Simulation summary

With BLYP, we obtain for Zr3Te2S (R32) a lowest zone-centre optic mode frequency (negative when imaginary) of 105.1 1/cm. Calculations on SiGe (R-3m) (+1.5% biaxial strain in the (0001) plane, other dimensions held) with PW91 (remark: doubtful: the gap is so narrow that the bands may be inverted) yield an electron effective mass of 0.03 m₀. With r2SCAN meta-GGA, we obtain for a 2D sheet of HfSe2 (+1.6% biaxial strain in its plane) a lowest zone-centre optic mode frequency (negative when imaginary) of 102.3 1/cm. With DFT (PBE), we obtain for Bi-IV (+1% biaxial strain in the (001) plane) an electronic DOS in a window of about ±0.2 eV centered on the Fermi energy of 0.528 states/eV per atom, an E_strain of 1.172 meV per atom and an average in-plane stress (tensile positive) of 0.649 GPa. With DFT (PBEsol), we obtain for Ga2AsBi (P-4m2) an electronic DOS in a window of about ±0.2 eV centered on the Fermi energy of 0.411 states/eV per atom. Calculations on Zr4TiO10 (R-3m) with r2SCAN meta-GGA yield an electron effective mass of 3.23 m₀. With PBE+D4, we obtain for GaInSeTe (R3m) (+1.5% biaxial strain in the (0001) plane, other dimensions held) an E_strain of 3.492 meV per atom and an average in-plane stress (tensile positive) of 1.207 GPa. With MACE-MPA-0 (machine-learned potential), we obtain for MoWO6 (P4mm) (+1.6% uniaxial strain along [100]) a lowest zone-centre optic mode frequency (negative when imaginary) of -139.2 1/cm. With PET-MAD-S 1.6 (machine-learned potential), we obtain for NbTi2N3 (Immm) (-1% biaxial strain in the (100) plane) an E_strain of 2.841 meV per atom and an average in-plane stress (tensile positive) of -4.806 GPa. With GLLB-SC, we obtain for TiSi2C3 (P3m1) (-1.5% biaxial strain in the (0001) plane) an electron effective mass of 0.76 m₀. Calculations on wurtzite AlAs (P63mc) (+1.5% uniaxial strain along [1-100]) with DFT-LDA yield a cell volume per atom of 22.6 Å³/atom. In experiments on unstrained AlAs (F-43m), the volume is 22.67 Å³/atom (diffraction). With SCAN, we obtain for SnSi3 (R3m) (-3% uniaxial strain along [0001]) a cell volume per atom of 23.0 Å³/atom. With DFT (PBE), we obtain for Ni2GeSi (P21/m) (-2% biaxial strain in the (001) plane) an electronic DOS in a window of about ±0.4 eV centered on the Fermi energy of 0.305 states/eV per atom. Calculations on MoNbN2 (P-3m1) with DFT (PBE) yield a B0 of 327 GPa. With SCAN, we obtain for alpha-MnTe (P63/mmc) a calculated direct band gap of 1.050 eV. When MnTe (P63/mmc) is measured, the smallest direct gap is 1.3 eV (NiAs type, approximate). Calculations on Lu2Si2O7 (Fd-3m) (-0.5% uniaxial strain along [110]) with r2SCAN meta-GGA (remark: doubtful) yield a hole effective mass (harmonic mean over directions) of 1.347 m₀.